Formula, Symmetry, System, Method, Remark, Result, experiment
tetragonal As₂S₂Te, I4₁md, -, HSE06@PBE, -, calculated E_g 0.33 eV, -
orthorhombic MnFePtCo₅, Pmmm, "-3.6% uniaxial deformation along [001], cell otherwise fixed", BLYP, -, total magnetic moment per atom 1.27 μB/atom, -
beta-copper pyrophosphate, -, -, vdW-DF, -, volume per atom 11.8 Å3/atom, volume = 10.91 Å³/atom (diffraction)
trigonal Ru₃Co₂Ni, P3̄m1, -, optB86b-vdW, -, total magnetic moment per atom 0.44 μB/atom, -
orthorhombic HfZrTi₂Si₄, Pmmm, P = 10 GPa, DFT (r2SCAN), -, maximum first-shell Ti–neighbour separation r_max 2.835 Å; ΔV/V -7.268 %, -
triclinic Na₄CuPdF₈, P1̄, +2.4% equibiaxial strain in (001), r2SCAN+D3(BJ)-ATM, -, maximum local spin moment 0.760 Bohr magnetons, -
tetragonal TiWCo₂, P4/mmm, -, DFT (PBEsol), -, DOS near E_F (about ±0.2 eV) 1.002 states/eV per atom; mean Fermi velocity ⟨v_F⟩ 2.952 10⁵ m/s, -
Hf₃TaS₃Se₅, -, "sheet, strained +1% along both in-plane axes", MACE-MPA-0 (machine-learned potential), -, strain energy 1.847 meV per atom; mean normal membrane stress (tension positive) 0.734 N/m, -
tetragonal Sr₂NbSnO₆, P4/mmm, P = 2 GPa, DFT (PBE), -, DOS near E_F (about ±0.2 eV) 0.325 states/eV per atom, -
trigonal MgCd₂ZnS₄, P3m1, "-3.6% uniaxial deformation along [112̄0], cell otherwise fixed", DFT (PBEsol), -, ε_s 8.4, -
orthorhombic TiF₂Cl₂, Cmmm, +1% equibiaxial strain in (010), PBE0, -, calculated E_g^dir 3.435 eV, -
monoclinic NaCoMn₂O₆, C2/m, -, PBE+U, -, volume per atom 12.3 Å3/atom, -
monoclinic Ta₃VO₁₀, Pm, +2.4% equibiaxial strain in (001), DFT (LDA), -, maximum first-shell Ta–neighbour separation r_max 2.180 Å; lattice strain perpendicular to the (001) planes -1.804 %, -
Al2TaNbO8, Cm, -, r2SCAN+rVV10, -, orientationally averaged effective hole mass (harmonic average) 2.825 mₑ, -
Fe₂AsI, -, "sheet, +1% in-plane uniaxial strain perpendicular to the shortest lattice vector", rVV10, doubtful, work function 5.25 eV, -
rhombohedral TiRuO₃, R3c, P = 2.5 GPa, DFT (PBEsol), -, orientationally averaged effective hole mass (harmonic average) 0.551 mₑ, -
P, -, sheet, PET-OMat-S (machine-learned potential), -, mean 2D Young's modulus 56.24 N/m, -
hexagonal Ge₂SiC, P6̄m2, P = 2 GPa, r2SCAN+rVV10, -, volume per atom 20.0 Å3/atom, -
CaGaSnH, P3m1, -, MACE-MPA-0 (machine-learned potential), -, volume per atom 20.3 Å3/atom, volume = 20.68 Å³/atom (diffraction)
rhombohedral Ge₅SiN₈, R3̄m, -, DFT (PBE), -, volume per atom 10.0 Å3/atom, -
hexagonal Be₃La₂P₄, P6̄m2, -, DFT (PBE), -, formation enthalpy -0.69 eV atom⁻¹, -
β-yttrium disilicate, C2/m, -, DFT (PBE), doubtful, orientationally averaged effective hole mass (harmonic average) 2.547 mₑ, -
SnBi2Te4, I-4m2, -, DFT (PBE), -, "D_calc 6.878 g cm⁻³; average nearest-neighbor distance ⟨d_NN⟩ 3.150 Å; cell length a 6.335 Å; cell parameter along the c axis 12.60 Å; ⟨d_NN⟩ (Sn site, 6-fold coordination) 3.164 Å", "SnBi2Te4 (trigonal, R-3m): density = 7.49 g/cm³ (calculated from lattice parameters)"
rhombohedral As₂STe₂, R3m, fixed Sb₂STe₂ cell, revPBE+D3(BJ), -, effective mass of electrons 0.15 mₑ, -